With HSE06@PBE, we obtain for InGa2N3 (space group P3m1) (+6.75% shear strain between [11-20] and [0001]) a calculated smallest direct gap of 1.307 eV.
With DFT-PBE, we obtain for an atomically thin sheet of ordered W0.5Mo0.5S2 (-1% uniaxial strain in its plane, at right angles to a shortest lattice vector) a calculated smallest direct gap of 1.750 eV.
Calculations on Ge2Sc2Te5 (space group No. 164) with hybrid DFT (HSE06) yield a calculated smallest direct gap of 1.114 eV.
Calculations on bismuth antimonate (space group No. 65) (+2.4% uniaxial strain along [010], other dimensions held) with PBE+D3(BJ) yield a calculated smallest direct gap of 1.862 eV.
With GW (G0W0 from LDA), we obtain for MgZrCSe (space group No. 156) a calculated smallest direct gap of 1.617 eV.
With HSE03, we obtain for ordered HfSi0.5Ge0.5O4 (space group No. 44) a calculated smallest direct gap of 4.019 eV.
With PBE+D3(BJ), we obtain for HfZrSnS6 (space group P3m1) (+1% biaxial strain in the (0001) plane) a calculated smallest direct gap of 1.419 eV.
With HSE06@PBE, we obtain for HfGe4SiN8 (space group No. 12) (-0.75% uniaxial strain along [001]) a calculated smallest direct gap of 2.258 eV.
Calculations on Sn3S2Se (space group C2/m) with HSE06@PBE yield a calculated smallest direct gap of 0.532 eV.
Calculations on ordered InP0.5As0.5 (space group No. 115) (+0.8% biaxial strain in the (110) plane) with PBE0 yield a calculated smallest direct gap of 1.339 eV.
With r2SCAN+D3(BJ), we obtain for AgLaNCl (space group No. 160) (+2% biaxial strain in the (0001) plane) a calculated smallest direct gap of 2.743 eV.
In experiments on NaCl (Fm-3m), the band gap is 8.5 eV (NaCl type). Calculations on rock-salt NaCl (space group Fm-3m) with DFT-PBE yield a calculated smallest direct gap of 5.055 eV.
With PBE0, we obtain for Mg3H4O5 (space group No. 164) a calculated smallest direct gap of 6.532 eV.
Experimentally, In2Te3 (F-43m) has a smallest direct gap of 1.14 eV (298 K). With HSEsol, we obtain for In2Te3 (space group Imm2) a calculated smallest direct gap of 0.744 eV.
As measured, unstrained Ga0.5In0.5P (CuPt-ordered, R3m) has a band gap of 1.85 eV (298 K, ordered alloy, smallest gap observed). Calculations on CuPt-ordered InGaP2 (space group R3m) (+1% biaxial strain in the (0001) plane) with DFT-PBEsol yield a calculated smallest direct gap of 0.412 eV.
In the lab, WS2 (R3m) shows a smallest direct gap of 2.06 eV (3R, 77 K, A exciton transition energy, exciton binding not added). Calculations on 3R-tungsten disulfide (space group No. 160) with PBE0@PBE yield a calculated smallest direct gap of 3.165 eV.
With HSE06@PBE, we obtain for Cd2Sb2O7 (space group Fd-3m) (-3% biaxial strain in the (001) plane) a calculated smallest direct gap of 2.195 eV.
Calculations on TiGeO4 (space group No. 47) (+2% uniaxial strain along [100]) with hybrid DFT (HSE06) yield a calculated smallest direct gap of 2.847 eV.
Calculations on In3GaN4 (space group Pm) (+1.6% uniaxial strain along [010]) with DFT-PBE (remark: doubtful: the gap is so narrow that the bands may be crossed or inverted) yield a calculated smallest direct gap of 0.106 eV.
With LAK, we obtain for scandium tantalate (space group No. 115) (at 4 GPa) a calculated smallest direct gap of 3.670 eV.
Experimentally, unstrained RbBr (rock salt, Fm-3m) has a band gap of 7.2 eV (mostly low-temperature values). With DFT (r2SCAN), we obtain for B2 rubidium bromide (+2.25% uniaxial strain along [110], other dimensions held) a calculated smallest direct gap of 4.856 eV.
In experiments on unstrained CdSiO3 (P21/c), the band gap is 5.1 eV (powder, 10 K, synchrotron UV-VUV luminescence excitation edge). Calculations on CdSiO3 (space group R32) (on the lattice of ZnSiO3) with LDA+U yield a calculated smallest direct gap of 3.058 eV.
Calculations on lead zirconate (space group No. 87) (on the lattice of PbTiO3) with r2SCANh yield a calculated smallest direct gap of 2.995 eV.
With mBJ, we obtain for Zn2InAl3O8 (space group R-3m) (+1.2% shear strain between [1-100] and [0001]) a calculated smallest direct gap of 4.822 eV.
With DFT-PBE, we obtain for CaLaAlO4 (space group No. 107) (+3% biaxial strain in the (110) plane, other dimensions held) a calculated smallest direct gap of 3.310 eV.
With PBE0@PBE, we obtain for ordered SrHf0.5Zr0.5O3 (space group No. 25) (at 9 GPa) a calculated smallest direct gap of 6.459 eV.
Calculations on CdSnO2 (space group No. 99) (on the lattice of MgSnO2) with DFT-PBE yield a calculated smallest direct gap of 0.968 eV.
In the lab, GaN (hexagonal, P63mc) shows a band gap of 3.36 eV (300 K). With HSE06@PBE, we obtain for GaN (space group P63/mmc) a calculated smallest direct gap of 2.822 eV.
Calculations on Ca2NBr (space group R-3m) (+2.25% biaxial strain in the (0001) plane, other dimensions held) with DFT (r2SCAN) yield a calculated smallest direct gap of 2.827 eV.
Measurements on Ga0.8Al0.2Sb (alloy, F-43m) find a band gap of 0.94 eV (300 K, cast ingot, p-type 8.6e17 to 2.8e18 cm-3, optical). Calculations on ordered Ga0.8Al0.2Sb (space group No. 82) with DFT-PBEsol (remark: doubtful: the gap is so narrow that the bands may be crossed or inverted) yield a calculated smallest direct gap of 0.021 eV.
With PBE0@PBE, we obtain for zirconium silicate (space group No. 150) a calculated smallest direct gap of 7.127 eV.
With SCAN, we obtain for PbCdSe2 (space group No. 187) (remark: doubtful: the gap is so narrow that the bands may be crossed or inverted) a calculated smallest direct gap of 0.297 eV.